{"formula": "ordered Ga₀.₅Al₀.₅N", "sg": "P3m1", "case": "(112̄0) facet, 6.3 Å film", "xc": "PET-OMat-S (machine-learned potential)", "surface formation energy [J m⁻²]": 1.93}
{"formula": "SnNbVS6", "sg": "Cm", "xc": "PBE", "remark": "doubtful: it includes the strain energy of another functional's geometry", "formation energy per atom [eV/atom]": -0.66}
{"formula": "Li₂AuP", "sg": "P6₃/mmc", "case": "(0001) facet, 7.8 Å film", "xc": "r2SCAN+SOC", "work function Φ [eV]": 1.62}
{"formula": "ordered Hf₀.₅Ti₀.₅VO₄", "sg": "P1", "xc": "MACE-MPA-0 (machine-learned potential)", "Voigt–Reuss–Hill shear modulus [GPa]": 73.03, "VRH Young's modulus [GPa]": 190.8, "frequency of the highest optical mode at Γ in the computed cell [1/cm]": 733.5, "E_mix (ref. HfVO₄ and TiVO₄, both Pc) [meV/atom]": 6.280, "Poisson's ratio (Hill)": 0.306, "polycrystalline longitudinal elastic wave velocity vl [km/s]": 6.745}
{"formula": "ordered W₀.₇₅Mo₀.₂₅S₂", "sg": "P6̄m2", "case": "neutral copper interstitial (Cuᵢ), 48-atom cell, from the pure elements", "xc": "PBE+D3(BJ)", "formation enthalpy [eV]": 1.80}
{"formula": "anti-NiAs-type NbN", "case": "(101̄0) facet, 5.2 Å film", "xc": "LDA", "work function Φ [eV]": 3.28, "measured": "NbN (phase not stated): work function 3.92 eV"}
{"formula": "rammelsbergite (NiAs₂)", "sg": "Pnnm", "case": "(100) facet, 7.0 Å film", "xc": "LDA", "work function Φ [eV]": 5.06}
{"formula": "NbSn₂", "sg": "Fddd", "case": "(010) facet, 9.9 Å film", "xc": "LDA", "density of electronic states g(E) within roughly 0.2 eV on either side of the Fermi level [states/eV per atom]": 0.679}
{"formula": "ScIn2GaO6", "sg": "R3", "case": "neutral Ga-on-In antisite (site 2 of 2), 40-atom cell, from the pure elements", "xc": "r2SCAN+D3(BJ)-ATM", "formation enthalpy [eV]": -0.17}
{"formula": "SrGa₂", "sg": "P6/mmm", "case": "lanthanum-for-strontium substitution (La_Sr), 1 in 8", "xc": "PBE", "substitution energy E_sub [eV]": -0.43}
{"formula": "monoclinic In₂Ge₂O₇", "case": "(110) facet, 15.9 Å film", "xc": "BLYP", "ionization potential (IP) [eV]": 7.26}
{"formula": "HfS3", "sg": "P21/m", "xc": "PBE+D3(BJ)", "effective mass of electrons [m0]": 0.64}
{"formula": "Ge5SSe2Te2", "sg": "Cm", "case": "(010) surface, 4.0 Å film", "xc": "PBEsol", "EA [eV]": 3.72}
{"formula": "α-quartz GeO2", "sg": "P3121", "xc": "PBEsol", "formation energy per atom [eV/atom]": -1.70, "measured": "formation enthalpy -550 kJ/mol (298 K, thermochemical tables)"}
{"formula": "ordered ZrS₀.₅Se₁.₅", "sg": "Cm", "case": "isolated sheet, 2 layers", "xc": "rev-vdW-DF2", "reciprocal of the direction-averaged inverse hole effective mass [m0]": 0.191}
{"formula": "Ti₃MoN₂", "sg": "Imm2", "case": "(100) facet, 8.3 Å film", "xc": "r²SCAN", "surface formation energy [J m⁻²]": 1.98}
{"formula": "monoclinic Bi₂O₃", "xc": "PBEsol", "formation energy per atom [eV/atom]": -1.23, "measured": "formation enthalpy -1.19 eV/atom"}
{"formula": "MnP-type NiSi", "sg": "Pnma", "case": "(001) surface, 8.3 Å film", "xc": "PBEsol", "density of electronic states g(E) within roughly 0.2 eV on either side of the Fermi level [states/eV per atom]": 0.474}
{"formula": "MoS₂", "case": "antimony-for-sulfur substitution (Sb_S) in a sheet, 12.5% Sb", "xc": "PBEsol", "vertical distance between the top and bottom atoms [Å]": 3.659, "average distance from the dopant site to its 3 nearest neighbors [Å]": 2.780, "areal strain based on area per atom [%]": 0.583}
{"formula": "ordered Mg₀.₅Zn₀.₅Ge₀.₅Si₀.₅N₂", "sg": "P1", "xc": "PBEsol", "effective mass of electrons [m0]": 0.28}
{"formula": "MnO", "sg": "R3̄m", "xc": "PBEsol", "maximum atom-resolved spin moment [μB]": 4.263, "measured": "ordered moment 4.7 μB (NaCl type, rhombohedrally distorted, for Mn)"}
{"formula": "α-cristobalite SiO2", "sg": "P43212", "case": "(100) surface, 5.0 Å film", "xc": "PBEsol", "surface formation energy [J m⁻²]": 0.67, "measured": "SiO2 (amorphous): mean surface energy 0.259 J/m² (296 K, surface in air, HF solution calorimetry)"}
{"formula": "hcp Zn", "sg": "P6₃/mmc", "case": "(0001) facet, 11.6 Å film", "xc": "revPBE", "density of electronic states g(E) within roughly 0.2 eV on either side of the Fermi level [states/eV per atom]": 0.190}
{"formula": "Sc₅Al₂N₇", "sg": "R3̄m", "case": "oxygen-for-nitrogen substitution (O_N) (site 4 of 4), 4.76% O", "xc": "PBE", "lattice parameter along the a axis [Å]": 3.111, "c lattice constant [Å]": 53.47, "average distance from the dopant site to its 6 nearest neighbors [Å]": 2.233, "relative variation of the volume per atom [%]": 0.033}